First-principles data

With DFT-HSE06, we obtain for Zn₂CdMgO₄ (space group #31) a theoretical direct band gap of 2.64 eV and a theoretical energy gap including spin-orbit interaction of 2.64 eV.

With PBEsol, quasi-harmonic to first order, we obtain for B20 cobalt monosilicide an αL (directional mean, 300 K, PBEsol) of 8.7 ×10⁻⁶ K⁻¹, a mean linear CTE (300–1000 K, PBEsol) of 9.86 ×10⁻⁶ K⁻¹, an average Grüneisen parameter at room temperature (PBEsol) of 1.84 and an αV BT (300 K, PBEsol) of 6.14 MPa/K. Measurements on CoSi (P213) find a linear thermal expansion coefficient of 10.4 10⁻⁶/K (300 K, dilatometry).

Calculations on Sc₂Zn₂O₅ (space group #160) with DFT-HSE06 (remark: without LO-TO splitting) yield a highest Γ-point phonon frequency of 686 cm⁻¹.

With perturbation theory (r2SCAN), we obtain for orthorhombic MgGeN2 (space group Pna21) an electronic contribution to the dielectric constant as entered in AMSET of 4.6.

With DFT-r2SCAN, we obtain for the (110) surface of ZnGaAlO4 (space group Imma) (remark: may be polar) a surface energy per unit area of 2.04 J/m^2.

With G0W0 from HSE06 with spin-orbit coupling, we obtain for Ga4BiAs3 (space group P-43m) an E_inv (G0W0, negative for inverted bands) of 0.15 eV and a G0W0 class margin of 0.15 eV.

Calculations on Ca3VN3 (space group Cmcm) with DFT-HSE06 yield a valence-band DOS effective mass md* from HSE06 of 9.90 m0, a p-type Fermi surface complexity factor calculated with the HSE06 hybrid functional of 17.7, a smallest eigenvalue of the HSE06 hole effective mass tensor of 0.49 m0, a minimum vertical separation between the two highest valence bands near the VBM (HSE06) of 0.00 eV, an assured hole Fermi surface complexity factor (HSE06) of 10.2 and an assured DOS mass md* for holes from HSE06 of 5.84 m0.

Calculations on MoZrN (space group #129) with DFT-r2SCAN yield a root mean square Fermi velocity of 5.75 10⁵ m/s, a plasma energy along the a direction of 5.14 eV, an ωp,b of 5.14 eV and an unscreened plasma frequency along c of 4.69 eV.

Calculations on chalcopyrite SnBeAs₂ with Boltzmann equation in r2SCAN+rVV10 yield a coherence fraction κC/(κP + κC) at room temperature from r2SCAN BTE calculations of 0.43 %, a ratio of largest to smallest principal lattice thermal conductivity at room temperature from the phonon Boltzmann equation at the r²SCAN level of 1.16, a κ_lat along the lowest-conductivity axis (T = 300 K, BTE, r²SCAN) of 22.74 W/m-K, an average phonon linewidth-to-frequency ratio at room temperature from the Boltzmann transport equation with r2SCAN of 0.28 % and an average κ_lat (r2SCAN+vdW, 300 K) of 25.1 W/m-K.

With r2SCAN+rVV10, we obtain for In₂CuLiSe₄ (space group #82) a r2SCAN Boltzmann-transport lattice thermal conductivity κl along the best-conducting direction at room temperature of 5.96 W/m-K.

With DFT-r2SCAN, we obtain for In₄PtPd₃ (space group #229) a density ρ of 11.55 g/cm3, a cohesive energy Ec of 3.99 eV atom⁻¹ and an electronic DOS g(EF) of 0.31 per eV per atom.

With DFT-r2SCAN, we obtain for Zr2TaC2 (space group P-3m1) a cell volume per atom of 14.6 Å³/atom.

Calculations on In₆Ba₅O₁₄ (space group #36) (temperature: 300, mass of: In, mass: 69.7) with Boltzmann equation in r2SCAN, with In's mass set to 69.7 yield an average phonon linewidth-to-frequency ratio at room temperature from the r2SCAN Boltzmann transport equation with the mass of one element modified of 8.55 %.

Calculations on a (0001)-oriented surface of HfTlSe₂ (space group #164) with r2SCAN+rVV10 yield a surface energy per unit area of 0.38 J/m^2.

Calculations on Sb₄O₅I₂ (space group #14) with r2SCAN+rVV10 yield a total magnetic moment per atom of 0.00 μB per atom.

Calculations on Fe2AlB2 (space group Cmmm) with DFT-r2SCAN yield a bulk elastic modulus of 231 GPa. Measurements on it find a bulk modulus of 162.4 GPa (298 K, mechanical resonance).

With r2SCAN+rVV10, we obtain for strontium magnesium tantalate (space group #164) a ΔEf of -3.37 eV atom⁻¹.

With DFT-r2SCAN, we obtain for GaNi₃Mn (space group #15) a largest atom-resolved magnetic moment of 3.51 Bohr magnetons, a magnetization of 0.00 T, a spin polarization ratio at the Fermi energy (absolute value) of 0.00 % and an energy gain of the FM state over the most stable alternative spin configuration of -7 meV per magnetic atom.

With DFT-r2SCAN, we obtain for a (111)-oriented surface of Ga₁₆Pd₃Y₄ (space group #123) a surface energy per unit area of 1.04 J/m^2.

Calculations on stannite-type copper zinc silicon sulfide with DFT-HSE06 yield a theoretical direct band gap of 2.53 eV, a density ρ of 3.96 g/cm3 and an energy above the convex hull of competing phases of 8 meV per atom. Experiment gives Cu2ZnSiS4 (wurtz-stannite, Pmn21) a smallest direct gap of 3.32 eV (300 K). Experiment gives Cu2ZnSiS4 (α, orthorhombic) a density of 3.94 g/cm³ (experimental density).

With r2SCAN+U, we obtain for VMgO₃ (space group #2) a largest atom-resolved magnetic moment of 0.74 Bohr magnetons, a magnetization of 0.00 T and an energy gain of the FM state over the most stable alternative spin configuration of -4 meV per magnetic atom.

Calculations on MgCu₂GeSe₄ (space group #121) with DFT-r2SCAN yield a r2SCAN Boltzmann-transport lattice thermal conductivity κl along the best-conducting direction at room temperature of 5.08 W/m-K.

With r2SCAN+U, with HSE06's ε∞, we obtain for FeMg₃Ge₂O₈ (space group #26) a static k value of 7.9.

With r2SCAN+rVV10, for the best-conducting or the mean polarisation, we obtain for Rh₂LiSb (space group #225) (remark: above a zero of ε1 at 1.29 eV that is too damped to count) a lowest plasmon resonance energy (max-conductivity or avg. polarization) of 19.10 eV.

Calculations on WY₆O₁₂ (space group #148) with Boltzmann equation in r2SCAN yield a coherence fraction κC/(κP + κC) at room temperature from r2SCAN BTE calculations of 11.86 %, a ratio of largest to smallest principal lattice thermal conductivity at room temperature from the phonon Boltzmann equation at the r²SCAN level of 1.33, a κ_lat along the lowest-conductivity axis (T = 300 K, BTE, r²SCAN) of 4.06 W/m-K, an average phonon linewidth-to-frequency ratio at room temperature from the Boltzmann transport equation with r2SCAN of 2.47 % and a lattice thermal conductivity (κxx + κyy + κzz)/3 at room temperature (r2SCAN, BTE) of 4.51 W/m-K.

With r2SCAN+U, we obtain for Li2NiO2F (space group C2/m) a shear modulus μ of 74 GPa and a tensile modulus of 182 GPa.

With Boltzmann equation in r2SCAN, we obtain for CuPt-ordered AlGaAs₂ a coherence fraction κC/(κP + κC) at room temperature from r2SCAN BTE calculations of 0.17 %, a ratio of largest to smallest principal lattice thermal conductivity at room temperature from the phonon Boltzmann equation at the r²SCAN level of 1.18, a κ_lat along the lowest-conductivity axis (T = 300 K, BTE, r²SCAN) of 39.27 W/m-K, a mode-averaged phonon linewidth normalized by frequency at room temperature with the r2SCAN meta-GGA of 0.3 % and a lattice thermal conductivity (κxx + κyy + κzz)/3 at room temperature (r2SCAN, BTE) of 43.90 W/m-K. Experiment gives Al0.5Ga0.5As (alloy, F-43m) a thermal conductivity of 11 W/(m K) (alloy).

Calculations on InLa₃Te₂ (space group #71) with Boltzmann equation in the hybrid HSE06 (remark: without scattering by electrons; metallic, and in good metals electrons carry most of the heat; the lattice part leaves out scattering by electrons, so may be too high) yield a κL,max/κL,min (HSE06, 300 K) of 1.66, a smallest eigenvalue of the HSE06 κl tensor at room temperature of 11.61 W/m-K and an average lattice thermal conductivity at room temperature from the Boltzmann transport equation (HSE06) of 14.21 W/m-K.

With DFT-r2SCAN, we obtain for Cu₄MgNd (space group #216) a ΔEf of -0.18 eV atom⁻¹.

Calculations on LaCoGe (space group P4/nmm) with DFT-r2SCAN yield a ΔEf of -0.60 eV atom⁻¹.

With DFT-r2SCAN, we obtain for Al₂Au₄Ca (space group #139) a total magnetic moment per atom of 0.00 μB per atom.

Calculations on ScAgS₂ (space group #160) with HSE06+D3 yield a cell volume per atom of 20.0 Å³/atom.